DFT results

SnGe3Se4 [Pm]; LAK (remark: doubtful: it includes the strain energy of another functional's geometry); formation energy per atom: -0.16 eV per atom
Co2PdSi6 [P-3m1], on the lattice of Co2NiSi6; PBEsol; mean density of states in a window of roughly ±0.2 eV centred on E_F: 0.221 states/eV per atom
Ni3Cu3Sn2 [R-3m], at 5 GPa; PBEsol; mean density of states in a window of roughly ±0.2 eV centred on E_F: 0.421 states/eV per atom
NbP [I41md]; vdW-DF2 (remark: doubtful: it includes the strain energy of another functional's geometry); formation energy per atom: -0.76 eV per atom
MnFe2PdNi8 [P4mm], +1.5% uniaxial strain along [001]; LAK; magnetic moment: 1.37 μ_B/atom
HfZr3S8 [P-4m2]; PBE; electron effective mass: 0.18 mₑ
WTi2VO8 [Cmm2]; r2SCAN+rVV10 (remark: doubtful: it includes the strain energy of another functional's geometry); formation energy per atom: -2.94 eV per atom
GeSiO4 [Cmmm], -1% uniaxial strain along [001]; rigid-ion Morse (force field); mean atomic volume: 8.8 Å^3/atom
CoCl2, freestanding sheet, -0.75% uniaxial strain along a shortest lattice vector; PBEsol (remark: without LO-TO splitting); highest phonon wavenumber at q = 0 (without LO–TO splitting): 267 cm⁻¹
Ga2AlN3 [Cm]; MACE-MPA-0 (machine-learned potential); formation energy per atom: -0.83 eV per atom
NiHgSn4 [P4/mmm], at 6 GPa; MACE-MPA-0 (machine-learned potential); mean atomic volume: 23.2 Å^3/atom
ZrHfCN [R3m]; PBE; volumetric mass density: 9.923 g/cc; average nearest-neighbor distance: 2.300 Å; cell length a: 3.269 Å; cell parameter along the c axis: 16.04 Å; mean distance between the hafnium site and the 6 closest atoms: 2.297 Å
ZrSi2O6 [C222]; PBEsol; volumetric mass density: 2.632 g/cc; average nearest-neighbor distance: 1.655 Å; cell length a: 5.175 Å; lattice parameter b: 9.896 Å; cell parameter along the c axis: 5.997 Å; mean distance between the zirconium site and the 4 closest atoms: 1.945 Å
Co2B [I4/mcm]; PBE (remark: doubtful); mean atomic volume: 8.8 Å^3/atom; vs experiment: volume 8.85 Å³/atom (diffraction)
Cd2SSe [P3m1], P3m1 order with 17% unlike pairs; HSE06 (remark: doubtful: it includes the strain energy of another functional's geometry); E − E(P3m1 order, 33% unlike pairs): -0.457 meV atom⁻¹
D022 NbAl3 [I4/mmm], +0.75% biaxial strain in the (001) plane; MACE-MPA-0 (machine-learned potential); strain energy: 2.064 meV atom⁻¹; average of the two in-plane principal stresses (tension taken as positive): 2.800 GPa
Hf2VS6 [C2/m], +1.2% biaxial strain in the (010) plane; PBE+D3(BJ); magnetic moment: 0.11 μ_B/atom
Zn5S3Te2 [I-4m2]; PET-OMat-S (machine-learned potential); mean atomic volume: 23.7 Å^3/atom
sobolevskite (PdBi) [P6_3/mmc], on the lattice of PdTe; PBEsol; average nearest-neighbor distance: 2.781 Å; mean distance between the bismuth site and the 6 closest atoms: 2.781 Å
SiSn [P3m1]; r2SCAN; formation energy per atom: 0.16 eV per atom
KLaNb2O6 [P4/mmm]; r2SCAN (remark: doubtful: it includes the strain energy of another functional's geometry); formation energy per atom: -2.99 eV per atom
ZnSn3O4 [P4mm]; LDA; direction-averaged hole mass m_h (harmonic mean): 0.955 mₑ
FeCoB2 [I-4m2], +1% uniaxial strain along [100], other dimensions held; PBEsol; computed E_g: 0.00 eV
Zr5SiSn3 [P63/mcm]; SevenNet-l3i5 (machine-learned potential); formation energy per atom: -0.72 eV per atom